Computed values

When CdSnCu2O4 (C2) is calculated with LDA+U, the maximum site-projected spin moment is 0.638 Bohr magnetons. We ran PBEsol on FeVO4 (Cmmm) (remark: doubtful) and found that its maximum site-projected spin moment is 1.409 Bohr magnetons. Experimentally, FeVO4 (P-1) has an ordered moment of 4.51 μB (for Fe, the largest of three sites, along the ellipse's major axis, at 2 K, by neutron diffraction). When Sr2TiRuO6 (P4/mmm) (-2.25% biaxial strain in the (001) plane) is calculated with RPBE (remark: doubtful), the maximum site-projected spin moment is 0.061 Bohr magnetons. We ran PBEsol on a 2D form of FeInO2Cl2 and found that its maximum site-projected spin moment is 3.859 Bohr magnetons. We ran PBE on NbW3CrN5 (P3m1) (remark: doubtful) and found that its maximum site-projected spin moment is 0.722 Bohr magnetons. We ran HSE03 on Sr2GeVO6 (P-3m1) and found that its maximum site-projected spin moment is 0.786 Bohr magnetons. We ran PBEsol on alpha′-NaV2O5 (at 3 GPa) and found that its maximum site-projected spin moment is 0.527 Bohr magnetons. When RbNiCl3 (P63/mmc) (-1% uniaxial strain along [0001]) is calculated with PBE+U, the maximum site-projected spin moment is 1.683 Bohr magnetons. When unstrained RbNiCl3 (P63/mmc) is measured, the ordered moment is 1.6 μB (for Ni, extrapolated to 0 K). When K2ZnVO4 (Cmc21) is calculated with PBE+U, the maximum site-projected spin moment is 0.980 Bohr magnetons. When PbVO2Se (P4/mmm) is calculated with PBEsol (remark: doubtful), the maximum site-projected spin moment is 0.884 Bohr magnetons. We ran PBEsol on CdMnSSe (Cm) (-1.5% biaxial strain in the (001) plane, other dimensions held) and found that its maximum site-projected spin moment is 4.056 Bohr magnetons, its strain energy is 4.708 meV per atom and its half-trace of the in-plane stress tensor (compression negative) is -2.017 GPa. We ran HSE06 on MnZnTe2 (P-4m2) and found that its maximum site-projected spin moment is 4.366 Bohr magnetons. We ran HSE06 on Cs2AgTiF6 (Fm-3m) and found that its maximum site-projected spin moment is 0.929 Bohr magnetons. When Rb2Na4Mn2O5 (P42/mnm) is calculated with r²SCAN, the maximum site-projected spin moment is 4.170 Bohr magnetons. We ran WC on a 2D form of BiVBr6 (+3% uniaxial strain along a shortest lattice vector, other dimensions held) and found that its maximum site-projected spin moment is 1.854 Bohr magnetons. When CrSBr (Pmmn) is calculated with vdW-DF-cx, the maximum site-projected spin moment is 2.871 Bohr magnetons. When it is measured, the ordered moment is 3.09 μB (orthorhombic FeOCl-type, for Cr, 1.8 K, neutron powder diffraction).